Within GW (G₀W₀@PBE), CdZnSeS (space group Pmm2) (-2% biaxial strain in the (001) plane) is found to have a computed smallest direct gap of 1.598 eV. Experimentally, Cd0.5Zn0.5S0.5Se0.5 (wurtzite, P63mc) has a band gap of 2.43 eV (film, 300 K, optical transmission).

HgCdSeTe (space group Pm) was studied in r2SCAN, where its energy relative to the Pmm2 order equals -1.124 meV/atom.

Ga2NP (space group R3m) (-0.8% uniaxial strain along [0001]) was studied in PBEsol, where its density of states within about 0.2 eV of the Fermi level equals 0.074 states/eV per atom, its energy relative to the unstrained cell equals 0.709 meV/atom and its uniaxial stress, positive in tension equals -1.794 GPa.

MgAg2Cd (space group Fm-3m) was studied in PET-OMAD-S (machine-learned potential), where its formation energy equals -0.2 eV per atom.

KAlZr2O6 (space group Amm2) was studied in SCAN, where its electron effective mass equals 0.61 electron masses.

Within PBE, cubic SrF2 (space group Fm-3m) (at 6 GPa) is found to have a static dielectric constant of 6. As measured, SrF2 (Fm-3m) at ambient pressure has a static permittivity of 6.5 (300 K, 500 Hz to 100 GHz).

Within B3LYP, SnSi4Ge5 (space group I-4m2) (+2% uniaxial strain along [001]) is found to have a computed band gap of 1.4 eV.

Within PBEsol, CeRuPO (space group P4/nmm) (at 10 GPa) is found to have a lattice constant a of 3.922 Å, a lattice constant c of 7.564 Å, a density of 8.223 g/cm³, a mean distance to the nearest neighbour of 2.289 Å, a shortest distance from P to its first shell of neighbours of 2.293 Å and a longest distance from P to its first shell of neighbours of 2.293 Å. When CeRuPO (tetragonal ZrCuSiAs type, P4/nmm) at ambient pressure is measured, a = 4.028, c = 8.256 Å (powder X-ray diffraction).

Within PBE+D3(BJ), SrAl2Ag (space group P4/mmm) (remark: doubtful) is found to have a mean Fermi velocity of 7.591 10⁵ m/s.

SnPtS4 (space group P-3m1) was studied in PBE+D3(BJ), where its formation energy equals -0.5 eV per atom.

Within GLLB-SC, CuBiSbCl (space group R3m) (at 1 GPa) is found to have a computed smallest direct gap of 1.281 eV.

Within HSEsol, Bi2AlFeO6 (space group R3) (+3% uniaxial strain along [0001], other dimensions held) (remark: not the ground state) is found to have a largest spin moment on one atom of 4.182 μB.